amorphous GaZnO_x (Ga/Zn = 2/1), Ga atom (bonded to 4 O; 3.69 Å from the defect) at an O vacancy holding one H (charge +1; as H on metal; the missing O was bonded to 3 Ga; nearest metals Ga at 1.8 Å, Ga at 2.0 Å, Ga at 2.3 Å, Zn at 3.2 Å and Ga at 3.3 Å) / r2SCAN (remark: such values missed their lab check; a learned potential made the glass; the sign means little, as η is near 1) / NQCC C_Q for Ga-71: -10.4 MHz / EFG tensor asymmetry: 0.91
hydroxylated monoclinic HfO2(-111) with 2.3×10¹⁴ cm⁻² terminal and 2.3×10¹⁴ cm⁻² bridging OH groups, reaction O-H* + TiCl4 → O-TiCl3* + HCl (first ligand exchange), lateral cell area of 1.31 nm² / transition-state theory on HSE06-D3(BJ)//r2SCAN+rVV10 (remark: r2SCAN+rVV10 missed its lab check on barriers; a lower path may exist) / log10 of the rate constant in s⁻¹ from the adsorbed state at 100 °C: 7.9 / log10 of the rate constant in s⁻¹ from the adsorbed state at 200 °C: 8.8 / log10 of the rate constant in s⁻¹ from the adsorbed state at 300 °C: 9.3 / log10 of the rate constant in s⁻¹ from the adsorbed state at 400 °C: 9.7
ruthenium aluminide (space group Pm-3m), P = 4 GPa, hydrostatic and constant / PBEsol / cell parameter a: 2.960 Å; vs experiment: RuAl (Pm-3m) at ambient pressure: a = 2.992 Å (quoted from Fleischer et al.)
OH-covered amorphous SiO2 (4.1 nm⁻²), etch step (*O)2SiF2 + HF(g) + H2O(g) → (*O)SiF3 + *OH + H2O(g) (HF breaking the Si-O back bond, with H2O as the proton's relay), initial first coordination shell of one Si: F at 1.58, 1.58 Å and O at 1.59, 1.61 Å, in-plane cell area 1.45 nm² / r2SCAN+rVV10 (remark: this method missed its lab check on barriers; a better way to the gas may need less; one patch of a glass that a learned potential made; one site of one small amorphous model; the reference surface relaxed to a lower form; the surface is metastable, as it has a lower form) / effective barrier including desorption, defined as the largest rise from any state to a later state: 0.99 eV
amorphous InZnO_x (In/Zn = 1/3), In atom (with a share of the trapped electrons; neighbours O at 2.12, 2.24, 2.31, 2.33 and 2.33 Å; nearest metal Zn at 2.84 Å; 2.01 Å from the defect) at an O vacancy (charge 0; the missing O was bonded to 3 In and 1 Zn; nearest metals In at 2.0 Å, In at 2.0 Å, In at 2.7 Å, Zn at 2.7 Å and Zn at 2.9 Å) / LAK on r2SCAN geometries (remark: such values missed their lab check, which had only other elements; a learned potential made the glass; it may ionize in a larger cell) / nuclear quadrupole interaction constant C_Q(¹¹⁵In): -183 MHz / EFG tensor asymmetry: 0.49
gas-phase dissociative electron attachment e⁻ + ZnHMe → ZnH⁻ + CH3 / PBE0-D3(BJ)//ωB97X-D3(BJ) (remark: not checked against measurements) / thermochemical threshold E_th(0 K): 2.25 eV
amorphous InGaZnO4, O atom (bonded to 2 In and 2 Zn; 3.44 Å from the defect) at interstitial H (charge +1; as a hydroxyl; nearest metals Ga at 2.5 Å, Zn at 2.6 Å, Zn at 2.7 Å, In at 2.7 Å and Zn at 3.1 Å) / LAK on r2SCAN geometries (remark: such values missed their lab check; a learned potential made the glass) / C_Q(¹⁷O): -1.44 MHz
2H-MoS2 (P63/mmc) containing 2.3×10²¹ cm⁻³ substitutional Ta_Mo defects (12.5% of Mo sites), layered bulk, ordered array of neutral dopants, undoped r2SCAN+rVV10 cell / r2SCAN on r2SCAN+rVV10 geometries (remark: the same calculation in HSE06 missed its lab check) / SOC-induced change in optical effective mass (undoped host, rigid bands, same hole concentration): 0.0 %
amorphous 4:1:1 indium-gallium-zinc oxide, In atom (bonded to 4 O at 1.99 to 2.06 Å), defect-free, melt-quenched sample 2 / LAK on r2SCAN geometries (remark: such values missed their lab check, which had only other elements; a learned potential made the glass) / nuclear quadrupole interaction constant C_Q(¹¹⁵In): -128 MHz
CuAu-ordered GaAlAs2, Na atom occupying an Al lattice site (NaAl), chemically ordered alloy / HSE06 (remark: may be too deep) / zero-phonon line for electron capture in charge state -1: 1.16 eV / relaxation energy E_rel (electron capture, initial charge -1): 0.25 eV / mean energy of the phonons coupled to electron capture by a center of charge -1: 25 meV / lower bound on the Huang–Rhys factor S for electron capture in charge state -1: 9.9 / classical nonradiative multiphonon (NMP) barrier for electron capture in charge state -1: 0.82 eV / PL peak position for radiative electron capture by the -1 charge state: 0.91 eV
Cu(111) slab, initially bare, with H surface coverage of 27.3 atoms per square nanometre, A = 0.66 nm² per surface cell / r2SCAN+rVV10 (remark: a rebuilt layer, which a real surface needn't reach) / mean Bader charge of added H bonded to 3 Cu: -0.28 e / d(H-Cu), mean for added H bonded to 3 Cu: 1.681 Å
reaction TiF4* + Si* → TiF3* + SiF* on Si-terminated C49-TiSi2(021) (axes a < c < b) / optB88-vdW//rev-vdW-DF2 (remark: this method puts whole depositions too far uphill; the surface itself rearranges) / energy of reaction with all species adsorbed separately: -1.07 eV
clean (110) facet of W, reaction HfCp(NMe2)3 → C11H22HfN3* + H* (by C-H scission; HfCp(NMe2)3 = (cyclopentadienyl)tris(dimethylamido)hafnium) at a full inhibitor layer of 2,2,6,6-tetramethyl-3,5-heptanedione (enol) (bound by Hthd → C11H19O2* + ½ H2; 1.3 per nm²), less one molecule per cell,, slab cell with a surface area of 1.48 nm² / rev-vdW-DF2//r2SCAN+rVV10 (remark: not checked against measurements) / E_TS − E(separated reactants): -1.82 eV / surface reaction barrier starting from the adsorbed state: 0.41 eV / change in transition-state energy due to the inhibitor (inhibited − uninhibited, most favorable site on each): 0.85 eV / reaction energy from the separated reactants to the adsorbed products: -2.99 eV
Y4PtGa12 (space group Im-3m), cell and coordinates from the r²SCAN meta-GGA / HSE06 + Boltzmann transport with a constant relaxation time (remark: the same calculation in r2SCAN missed its lab check on Hall coefficients for a constant mean free path) / ordinary R_H at 295 K (low-field limit, negative if electron-like): 5.25 ×10⁻¹⁰ m³/C
H/Si(001)-(2×1) with ε∥ = +3.0%, reaction Si2H6(g) + H* → SiH3* + SiH4(g) (exchange with a surface group; the molecule's Si atom gives one of its own H atoms to the leaving group, and takes the surface's) at a surface Si atom, lateral cell area of 2.51 nm² / r2SCAN+rVV10 / length of the newly formed Si-Si bond in the product: 2.34 Å / d_Si-H (new bond, final state): 1.49 Å
cobalt (space group Fm-3m), freestanding (111) thin film (t = 1.4 nm), [1-21] transport, 7 ML slab, 300 K / RPBE on rescaled PBEsol geometries (remark: not checked against measurements) / G_ball/W (ΔE_F = -0.2 eV): 20.9 G₀/nm / G_ball/W (ΔE_F = -0.1 eV): 20.3 G₀/nm / G_ball/W (ΔE_F = +0.1 eV): 22.5 G₀/nm / G_ball/W (ΔE_F = +0.2 eV): 23.7 G₀/nm